Simulation summary

At the DFT-PBEsol level, HfNb3N4 (Pm-3m) shows a theoretical density of 9.961 g/cm³, a mean nearest-neighbour distance of 2.203 angstrom, a unit-cell edge length a of 4.406 angstrom and a mean distance d<sub>avg</sub> of the 6 nearest atoms from the Nb site of 2.203 angstrom. According to DFT-PBEsol, cubic BaZrO3 (Pm-3m) has a Hill-averaged shear modulus G<sub>H</sub> of 98.26 GPa, an isotropic Young's modulus in the Voigt–Reuss–Hill (VRH) scheme of 245.6 GPa, a Poisson's ratio (Voigt–Reuss–Hill average) of 0.249, an isotropic aggregate V<sub>P</sub> of 6.849 km s⁻¹ and a polycrystalline transverse sound velocity of 3.957 km s⁻¹. Experimentally, BaZrO3 (Pm-3m) has a shear modulus of 103 GPa (cubic perovskite), a Young's modulus of 240.5 GPa (polycrystal, 96% dense, 298 K) and a Poisson's ratio of 0.31. According to DFT-PBE, a 2D sheet of Sc<sub>2</sub>Te<sub>3</sub> (-1% uniaxial strain along a shortest lattice vector) (remark: doubtful) has a m<sub>e</sub>* of 0.48 m_0. At the MACE-MPA-0 (machine-learned potential) level, ordered Ga<sub>0.625</sub>Al<sub>0.375</sub>N (No. 8) (-2.4% biaxial strain in the (001) plane) shows an energy relative to the unstrained structure of 17.50 meV atom⁻¹ and a half-trace of the in-plane stress tensor (compression negative) of -10.87 GPa.